Computed values

Within DFT-r2SCAN, tetragonal V$_{2}$HgCeO$_{8}$ (I-4m2) is found to have a formation energy of -2.47 eV per atom. Within DFT-r2SCAN, interstitial O in rhombohedral Ni$_{2}$Co$_{3}$ (R-3m) is found to have a binding energy of one added O atom of 0.14 eV, a volume that one added O atom takes up of 10.0 Å³ and a change of the cell's net moment with one O atom added of 0.75 μB. Within DFT-HSE06, orthorhombic AgY$_{2}$RbS$_{4}$ (Cmcm) is found to have a calculated band gap of 2.26 eV. Within DFT-r2SCAN, cubic Cr$_{2}$Mg (Fd-3m) (no spin) is found to have a density of 5.09 g/cm³, a cohesive energy of 2.21 eV/atom and a states at Fermi level of 1.368 per eV per atom. The (1 1 -1) surface of monoclinic GaY$_{6}$Te$_{3}$Se$_{2}$ (C2/m) was studied in r2SCAN+rVV10, where its work function equals 2.44 eV. When Cu2ZnGeS4 (I-4) is measured, the band gap is 2.11 eV (10 K, optical transmission) and the band gap is 1.85 eV (kesterite, direct). Within DFT-HSE06, kesterite CZGeS (I-4) is found to have a calculated least direct gap of 1.91 eV and a calculated band gap with spin-orbit coupling of 1.90 eV. Within DFT-r2SCAN, the (1 1 -1) surface of monoclinic Fe$_{3}$Sr$_{8}$N$_{8}$ (C2/m) is found to have a surface energy of 0.74 J/m². Within r2SCAN+rVV10, tetragonal PtRu$_{2}$Nb (P4/mmm) is found to have a magnetic moment of 0.00 μB per atom. Within DFT-r2SCAN, monoclinic PdFe$_{3}$As$_{8}$ (P2/m) is found to have a density of 7.50 g/cm³, an energy above competing phases of 8 meV/atom, a cohesive energy of 3.60 eV/atom and a states at Fermi level of 0.22 per eV per atom. SrMgSi (Pnma) was studied in DFT-r2SCAN, where its magnetic moment equals 0.00 μB per atom. The (1 2 2) surface of orthorhombic Os$_{13}$Mn$_{3}$ (Amm2) was studied in DFT-r2SCAN, where its surface energy equals 3.02 J/m². Within DFT-r2SCAN, a dilute Cu impurity in cubic NiCo$_{3}$Si$_{8}$ (Pm-3m) is found to have a heat of solution of Cu of -0.01 eV, a heat of solution of Cu at saturation of 0.09 eV, a change of volume by one atom of Cu of 2.5 Å³ and an excess of the heat at saturation over that from the element of 0.10 eV. The (1 1 1) surface of cubic IrNi$_{3}$Si$_{8}$ (Pm-3m) (no spin) was studied in RPBE, where its work function equals 4.63 eV. Within DFT-r2SCAN, the (1 0 1) surface of tetragonal AlGdSi (I4$_{1}$md) is found to have a surface energy of 1.28 J/m². orthorhombic Zr$_{2}$MgN$_{3}$ (Pnma) was studied in DFT-r2SCAN, where its elongation of the equilibrium shape equals 1.01, its flatness of the equilibrium shape equals 1.02, its mean surface energy of the equilibrium shape equals 1.44 J/m², its formation energy of a 5 nm particle equals -1.587 eV per atom and its sphericity of the equilibrium shape equals 0.82. MgBe8Cd7Ge16P32 (I-4) was studied in r2SCANh, where its calculated band gap equals 1.80 eV.